Calculations on tetragonal CdIn2Cl4 (I4/mmm) with r2SCAN+rVV10 yield a formation energy of -1.13 eV/atom.
With r2SCAN+U, we obtain for monoclinic CoSbOF3 (C2/m) a largest atomic moment of 2.62 μB, a magnetisation of 0.00 T and a lead of parallel spins over the best other order of -11 meV per magnetic atom.
Calculations on rhombohedral SrPd2Cd (R-3m) with r²SCAN yield a shear modulus of 30 GPa and a Young's modulus of 81 GPa.
With r2SCAN+U, we obtain for cubic Ba2CrUO6 (Fm-3m) a density of 7.62 g/cm³.
Calculations on full-Heusler TiMnRh2 with GGA-PBE yield a density of 8.83 g/cm³, an energy above competing phases of 8 meV/atom, a cohesive energy of 5.71 eV/atom and a states at Fermi level of 0.31 per eV per atom.
Calculations on CaMnAs (P4/nmm) with r²SCAN yield a largest atomic moment of 3.97 μB, a magnetisation of 0.74 T, a size of the spin polarisation at Fermi level of 98 % and a lead of parallel spins over the best other order of 4 meV per magnetic atom.
Calculations on SrSO4 (Cmcm) (start: r²SCAN) with G0W0@r2SCAN yield a least direct gap by G0W0 from r2SCAN of 9.73 eV and an excess of the least direct gap over the band gap by G0W0 from r2SCAN of 0.38 eV.
Calculations on rhombohedral BeNiAlN2 (R3m) with GGA-PBE yield a bulk modulus of 160 GPa.
Calculations on cubic TiCo2As (Fm-3m) with r²SCAN yield a volume of 12.5 Å³/atom.
Calculations on cubic Cs2PoF6 (Fm-3m) with HSE yield a calculated band gap of 6.36 eV.
Calculations on trigonal YSiI (P-3m1) with r2SCAN+rVV10 yield a density of 4.92 g/cm³, a cohesive energy of 4.71 eV/atom and a states at Fermi level of 0.26 per eV per atom.
With a study of an altermagnet's splitting in HSE06 (with r2SCAN+rVV10's k-mesh correction), we obtain for monoclinic Nb2VS4 (Pc) a mean altermagnetic splitting in HSE06 of 0.029 eV.
With diffusion Monte Carlo on cohesion (with LDA's fixed nodes), we obtain for tetragonal Mg3Sb2 (P4_2/nmc) a cohesive energy by diffusion Monte Carlo of 2.46 eV per atom.
Calculations on monoclinic Os2SbAsTe2 (P2_1) with HSE yield a calculated least direct gap of 1.92 eV.
Calculations on Ti6InPb (R-3m) with r²SCAN yield a bulk modulus of 106 GPa.
With GGA-PBE, we obtain for tetragonal In2ZrF6 (P4_2/m) a formation energy of -2.83 eV/atom.
With GGA-PBE, we obtain for triclinic MgFe2SiO6 (P-1) a net magnetic moment of 0.00 μB/atom.
With r²SCAN, we obtain for hexagonal ZrNi2Zn3 (P6/mmm) a net magnetic moment of 0.00 μB/atom.
With r²SCAN, we obtain for Li10Ti2Ag7 (I4/mmm) a volume of 16.2 Å³/atom.
With r2SCAN+D4, we obtain for YH2Cl (R-3m) a formation energy of -1.46 eV/atom.
Calculations on MnRh6B3 (P63mc) with r²SCAN yield a net magnetic moment of 0.00 μB/atom.
With r2SCAN+rVV10, we obtain for KLu2PS2 (R-3m) a net magnetic moment of 0.00 μB/atom.
With r2SCAN+U+rVV10, we obtain for orthorhombic CdMnCl4 (Fdd2) a density of 3.68 g/cm³ and an energy above competing phases of 17 meV/atom.
With r2SCAN+D3, we obtain for rhombohedral AsCl5 (R3m) a net magnetic moment of 0.00 μB/atom.
Calculations on triclinic Gd6CoCl10 (P-1) with r2SCAN+rVV10 yield a density of 4.81 g/cm³, an energy above competing phases of -7 meV/atom and a cohesive energy of 4.75 eV/atom.
With GGA-PBE, we obtain for orthorhombic MnNi5Pd2 (Immm) a volume of 12.4 Å³/atom.
Calculations on rhombohedral Ni5Ga4 (R-3) (no spin) with r²SCAN yield a formation energy of -0.34 eV/atom.
With GGA-PBE, we obtain for monoclinic KB3O5 (Cc) a density of 1.95 g/cm³ and a cohesive energy of 6.32 eV/atom.
With HSE, we obtain for trigonal BaCd(SO4)2 (P-3) a net magnetic moment of 0.00 μB/atom.
Calculations on K4Au7Ge2 (R-3m) with GGA-PBE yield a volume of 27.5 Å³/atom. In the lab, it shows a volume of 25.47 Å³/atom (diffraction).
Calculations on RbFeO2 (I-42d) with r2SCAN linear response, Monte Carlo yield a Néel temperature by linear response of 1024 K.
With r2SCAN+rVV10, we obtain for cubic Dy3MgC (Pm-3m) a volume of 24.4 Å³/atom.